formula  symmetry  system  theory  remark  result  experiment
CoNiSi4  P4/mmm  -4.5% biaxial strain in the (001) plane  LDA  -  lowest zone-center optical phonon frequency (negative if imaginary) 215.9 1/cm  -
SrSnPCl  #160  -  PBEsol  -  average volume per atom 28.7 Å³ per atom  -
Li4CaN2  #141  -  PBEsol  -  ρ 1.804 g cm⁻³; mean NN distance 2.016 Å; length of lattice vector a 3.734 Å; cell length c 25.30 Å; average of the 6 shortest interatomic distances from the Ca site 2.523 Å  -
Ag3Sn  #225  -  PET-MAD-S 1.6 (machine-learned potential)  -  average volume per atom 19.0 Å³ per atom  Ag3Sn (Pmmn): volume 18.49 Å³/atom (diffraction)
MnHg  #221  -  LDA (VWN)  -  total magnetic moment per atom 0.00 μB/atom  -
In4AlP3Sb2  #160  -  PET-MAD-S 1.6 (machine-learned potential)  -  C44 24.42 GPa; isotropic Poisson ratio (VRH) 0.299; Vickers hardness (empirical model) 3.926 GPa; polycrystalline longitudinal sound velocity 4.313 km/s; transverse elastic wave velocity in the polycrystal 2.309 km/s; θ_D from the mean sound velocity 252.8 K  -
W4Se7Te  #156  +3% biaxial strain in the (0001) plane  PET-MAD-S 1.6+D3(BJ) (machine-learned potential)  -  strain energy E_s 23.91 meV per atom; mean biaxial stress (tension positive) 5.657 GPa  -
Ni (nickel)  #225  -  PBE  -  ρ 8.963 g cm⁻³; mean NN distance 2.487 Å; length of lattice vector a 3.517 Å; average of the 12 shortest interatomic distances from the Ni site 2.487 Å  density 8.9 g/cm³ (cubic, 293 K), a = 3.52 Å (fcc, 298 K)
CrNbSe2O10  P4  -  CHGNet 0.3.0 (machine-learned potential)  -  lowest zone-center optical phonon frequency (negative if imaginary) 68.24 1/cm  -
InGa2Al3P6  #157  -  r2SCAN+D3(BJ)  -  C13 41.75 GPa; C33 185.3 GPa; C44 39.94 GPa; isotropic Poisson ratio (VRH) 0.265; Vickers hardness (empirical model) 7.412 GPa; polycrystalline longitudinal sound velocity 6.682 km/s  -
Ba2NiMoSe6  #225  at 3 GPa  PBEsol  doubtful  spin polarization near the Fermi level 18.02 %; max. atomic spin moment m_s 0.767 μ_B  -
Zr6C5N  C2/m  -  optB88-vdW  -  average DOS within approximately ±0.4 eV of the Fermi level 0.176 states/eV per atom  -